Simulation summary

| crystal | space group | case | functional | remark | result | experimental value |
|---|---|---|---|---|---|---|
| CuAgCa₂As₂ | P-6m2, hexagonal | - | r2SCAN-L | - | theoretical lowest direct band-gap energy E$_{dir}$ 0.176 eV | - |
| high tridymite (silica) | - | strained +1.5% in shear between [11$\bar{2}$0] and [0001] | B1WC | - | theoretical lowest direct band-gap energy E$_{dir}$ 7.206 eV | unstrained SiO2 (P42/mnm): optical gap 8.75 eV (single crystal, 290 K, optical absorption threshold) |
| ordered TlGaSe$_{0.5}$Te$_{1.5}$ | Fmm2 | - | HSE | - | theoretical lowest direct band-gap energy E$_{dir}$ 0.710 eV | - |
| CO$_{2}$ (carbon dioxide) | P4$_{2}$/mnm | at 4 gigapascals | DSH | - | theoretical lowest direct band-gap energy E$_{dir}$ 12.26 eV | - |
| PbZrN$_{2}$ | R$\bar{3}$m | - | M08-HX | - | theoretical lowest direct band-gap energy E$_{dir}$ 4.159 eV | - |
| ordered Ga$_{0.5}$Al$_{0.5}$Se$_{0.875}$S$_{0.125}$ | P3m1 | at 4.5 gigapascals | B3PW91 | - | theoretical lowest direct band-gap energy E$_{dir}$ 2.490 eV | - |
| SnTi$_{2}$S$_{2}$Se$_{4}$ | P3m1 | - | HSE | doubtful | theoretical lowest direct band-gap energy E$_{dir}$ 0.681 eV | - |
| Lu2InGaC2O2 | P3m1 | - | DD-r2SCANH | - | theoretical lowest direct band-gap energy E$_{dir}$ 2.183 eV | - |
| ZnAl$_{4}$As$_{4}$S | R3m | under biaxial strain of -3.6% in the (0001) plane | GW (G0W0 from r2SCAN) | - | theoretical lowest direct band-gap energy E$_{dir}$ 2.413 eV | - |
| Na$_{3}$Mn$_{2}$BiO$_{6}$ | C2 | +2.25% equibiaxial strain in (001), other strain components zero | EV93 | - | theoretical lowest direct band-gap energy E$_{dir}$ 1.304 eV | - |
| KClF$_{6}$ | R$\bar{3}$m | under biaxial strain of -0.8% in the (11$\bar{2}$0) plane | DSH | - | theoretical lowest direct band-gap energy E$_{dir}$ 7.102 eV | - |
| CdPb$_{3}$Se$_{4}$ | I$\bar{4}$2m | - | B3PW91 | - | theoretical lowest direct band-gap energy E$_{dir}$ 1.854 eV | - |
| ordered PbS$_{0.625}$Se$_{0.375}$ | C2/m | C2/m-ordered, unlike-pair fraction 46% | GGA-PBEsol | - | theoretical lowest direct band-gap energy E$_{dir}$ 0.187 eV | - |
| Pb5Hf3Ti2O15 | R3m | at 15 GPa | TASK | - | theoretical lowest direct band-gap energy E$_{dir}$ 3.540 eV | - |
| Ba$_{3}$Mg$_{4}$Zn$_{2}$Sb$_{6}$ | P31m | - | M06-SX | - | theoretical lowest direct band-gap energy E$_{dir}$ 1.296 eV | - |
| Cs2AgBr7 | I4/mmm | on the lattice of Rb2AgBr7 | DD-RSH-CAM | - | theoretical lowest direct band-gap energy E$_{dir}$ 1.458 eV | - |
| Ga4Al2P3As3 | Pm | +3.6% uniaxial strain along [100] | GW (G0W0 from PBE) | - | theoretical lowest direct band-gap energy E$_{dir}$ 1.793 eV | - |
| C$_{4}$H$_{6}$I$_{2}$N$_{2}$Zn | Cmcm | - | DD-PBE0+SOC | - | theoretical lowest direct band-gap energy E$_{dir}$ 6.500 eV | - |
| Mg$_{2}$CdSnO$_{4}$ | Imm2 | - | HSE | - | theoretical lowest direct band-gap energy E$_{dir}$ 2.527 eV; m$_{h}$* (harmonic average over directions) 0.442 m_0 | - |
| C$_{17}$H$_{22}$B$_{10}$ | P$\bar{1}$ | at 4 gigapascals | rVV10 | - | theoretical lowest direct band-gap energy E$_{dir}$ 1.801 eV | - |
| CuAuAl2Te4 | I-4 | at 2 GPa | HSE | - | theoretical lowest direct band-gap energy E$_{dir}$ 1.919 eV; m$_{h}$* (harmonic average over directions) 0.342 m_0 | - |
| MgZn2O3 | P3m1 | +2.4% uniaxial strain along [11-20] | DSH | - | theoretical lowest direct band-gap energy E$_{dir}$ 4.399 eV | MgZn2O3 (alloy, P63mc): band gap 3.99 eV (film, optical transmission) |
| In$_{2}$Al$_{6}$As$_{6}$BiSb | Cm | strained +3% in shear between [100] and [010] | GGA-PBEsol | doubtful: the gap is so narrow that the bands may be crossed or inverted | theoretical lowest direct band-gap energy E$_{dir}$ 0.071 eV | - |
| Cd$_{4}$SnO$_{5}$ | I4 | same cell size and shape as Cd$_{4}$ZnO$_{5}$ | HSE | - | theoretical lowest direct band-gap energy E$_{dir}$ 2.581 eV | - |
| Li$_{3}$NbS$_{2}$Se$_{2}$ | Cmm2 | under biaxial strain of +0.8% in the (100) plane | SCAN | - | theoretical lowest direct band-gap energy E$_{dir}$ 3.072 eV | - |
| AgHg$_{2}$GaTe$_{4}$ | I$\bar{4}$2m | under biaxial strain of -0.75% in the (001) plane | HSE | - | theoretical lowest direct band-gap energy E$_{dir}$ 0.570 eV; strain energy per atom 0.556 meV per atom; direction-averaged in-plane stress σ$_{ip}$ (positive for tension) -0.346 GPa | - |
| rock-salt cesium fluoride | - | - | TASK | - | theoretical lowest direct band-gap energy E$_{dir}$ 7.986 eV | - |
| Y₂InGaAl₃As₇ | Cm, #8 | - | evGW0@r2SCAN | - | theoretical lowest direct band-gap energy E$_{dir}$ 1.836 eV | - |
| ordered Mg$_{0.5}$Cd$_{0.5}$PbO$_{2}$ | Pmm2 | - | r2SCAN+rVV10 | - | theoretical lowest direct band-gap energy E$_{dir}$ 1.993 eV | - |
| Ag$_{2}$AlGaGeO$_{6}$ | C2 | - | r²SCAN | - | theoretical lowest direct band-gap energy E$_{dir}$ 1.738 eV | - |
| C10H18Br2N4S2Sn | P-1 | at 6 GPa | HSE06+D3(BJ) | - | theoretical lowest direct band-gap energy E$_{dir}$ 4.529 eV | - |
| CaSnTeO$_{6}$ | P312 | - | HSE | - | theoretical lowest direct band-gap energy E$_{dir}$ 4.916 eV; m$_{h}$* (harmonic average over directions) 3.764 m_0 | - |